PBE0@PBE predicts that tetragonal CsPbFBr2 (P4/mmm, #123) (under uniaxial strain of -0.75% in the [110] direction) has a calculated smallest direct gap of 3.000 eV. HSE06 gives Hg2SnF6 (P-31m) a calculated band gap of 1.44 eV. PBEsol gives trigonal lutetium trifluoride (P-3m1, #164) (at 8 GPa) a lowest optical phonon at the zone centre (negative if imaginary) of 142.3 cm⁻¹, a mean electronic relative permittivity of 2.462, a long-wavelength refractive index (mean over directions) of 1.569 and a birefringence (extraordinary less ordinary index) of 0.010. Experimentally, LuF3 (Pnma) at ambient pressure has an electronic permittivity of 2.367 (along b, 295 K, polarized infrared reflectance) and a refractive index of 1.525 (at 589 nm). HSE06@PBE predicts that trigonal Al6P5As (P3m1, #156) has a calculated band gap of 1.98 eV. PBEsol gives a sheet of InScSTe2 (+1% biaxial strain in its plane) a mean distance to the nearest neighbour of 2.748 Å, a height between the outermost atoms of 6.440 Å, a shortest distance from Te to its first shell of neighbours of 2.816 Å and a longest distance from Te to its first shell of neighbours of 3.100 Å. PBEsol gives a two-dimensional crystal of CrAsS4 (remark: not the ground state) a work function of 5.71 eV. PBEsol gives monoclinic Ag2BiPS4 (C2/m, #12) a lattice constant a of 12.33 Å, a lattice constant b of 3.776 Å, a lattice constant c of 6.645 Å, a density of 6.374 g/cm³, a mean distance to the nearest neighbour of 2.600 Å and a β of the conventional cell of 100.4 °. LDA predicts that monoclinic Au3CuSn4 (C2/m, #12) has a calculated band gap of 0.00 eV. PBE predicts that MnPtNi2 (Pmmm) (-1% uniaxial strain along [001]) has a net moment of 1.24 μB/atom. r2SCAN+D3(BJ) predicts that monoclinic ordered W0.5Mo0.5SSe (Cm, #8) ((100) plane strained biaxially by +0.75%) has a calculated smallest direct gap of 1.511 eV. Experiment gives W0.5Mo0.5SSe (alloy, P63/mmc) an optical gap of 1.74 eV (nanostructure, UV-Vis absorbance). PET-MAD-S 1.6 (machine-learned potential) predicts that tetragonal ordered Hf0.8Ti0.2N (I4/mmm, #139) has a volume of 11.3 Å³/atom. GFN1-xTB (tight binding) predicts that bct tin (I4/mmm, #139) has a volume of 19.8 Å³/atom. In experiments on Sn (I4/mmm), the volume is 29.51 Å³/atom (diffraction). PBEsol gives monoclinic InCu7O4 (C2/m, #12) a shortest distance from Cu to its first shell of neighbours of 1.814 Å and a longest distance from Cu to its first shell of neighbours of 1.843 Å. PBEsol predicts that a two-dimensional crystal of HfMoSe10 has a density of states within about 0.2 eV of the Fermi level of 0.385 states/eV per atom. PBE+D3 predicts that Ga2AlAs3 (Imm2) has a volume of 23.3 Å³/atom. revPBE predicts that monoclinic ordered Mg0.5Cd0.25Zn0.25Se (Pm, #6) (uniaxially strained by +2% along [100], zero transverse strain) has a calculated smallest direct gap of 1.514 eV. GFN1-xTB (tight binding) gives zinc-blende CuCl (F-43m) (+1.5% biaxial strain in the (110) plane, other dimensions held) (remark: without LO-TO splitting) a top optical phonon of 210 cm-1. In experiments on unstrained CuCl (F-43m), the highest zone-centre phonon is 173 cm⁻¹ (single crystal, 80 K, Raman). PBE gives monoclinic ordered Hf0.5Zr0.5O2 (P21/m, #11) a volume of 11.4 Å³/atom. PBE predicts that ilmenite-type sodium niobium oxide (remark: doubtful) has a mean electron mass of 2.21 m_e. MACE-MPA-0 (machine-learned potential) gives tetragonal Hf2Ge (I4/mcm, #140) ((001) plane strained biaxially by +1%) an energy relative to the unstrained cell of 3.316 meV/atom and a mean in-plane stress, positive in tension of 2.704 GPa. PBE+D3(BJ) gives cubic calcium fluoride (Fm-3m, #225) (uniaxially strained by +1% along [001], zero transverse strain) a lowest optical phonon at the zone centre (negative if imaginary) of 239.7 cm⁻¹. LAK gives orthorhombic SrPbTi2O6 (Pmm2, #25) (remark: doubtful: it includes the strain energy of another functional's geometry) an energy of formation of -3.08 eV/atom. PBEsol gives a two-dimensional crystal of cadmium(II) bromide (+1.5% in-plane biaxial strain) an ionization energy of 7.27 eV. PBE+D3 predicts that orthorhombic copper germanium selenide ((001) plane strained biaxially by -1.5%) has a density of states within about 0.2 eV of the Fermi level of 0.137 states/eV per atom. r²SCAN gives CuCdSe2 (R3m) a volume of 24.2 Å³/atom. GW (G0W0@PBEsol) predicts that anatase hafnia ((001) plane strained biaxially by -1%) has a calculated band gap of 6.59 eV. When unstrained HfO2 (monoclinic, P21/c) is measured, the band gap is 5.7 eV. PBE predicts that rhombohedral ordered Ge0.4Si0.6 (R3m, #160) (shear strain of +3.6% between the [11-20] and [0001] directions) has a mean distance to the nearest neighbour of 2.394 Å, a shortest distance from Ge to its first shell of neighbours of 2.404 Å and a longest distance from Ge to its first shell of neighbours of 2.429 Å. r²SCAN predicts that monoclinic Al6N5P (Cm, #8) ((001) plane strained biaxially by -2%) (remark: doubtful) has a hole mass (harmonic mean over directions) of 0.381 m_e. LDA gives Ge2SSe (P21/m) (+1.2% biaxial strain in the (001) plane) a hole mass (harmonic mean over directions) of 0.375 m_e, an energy relative to the unstrained cell of 1.999 meV/atom and a mean in-plane stress, positive in tension of 1.252 GPa. PBEsol predicts that Hf2Zr2N3 (R3m) has a lattice constant a of 3.193 Å, a lattice constant c of 31.49 Å, a density of 10.41 g/cm³ and a mean distance to the nearest neighbour of 2.241 Å. PBEsol predicts that Rb3Bi2 (C2/c) has an energy of formation of -0.33 eV/atom. PBEsol predicts that tetragonal Y2ScAlO6 (P4/mmm, #123) has a mean electron mass of 0.48 m_e.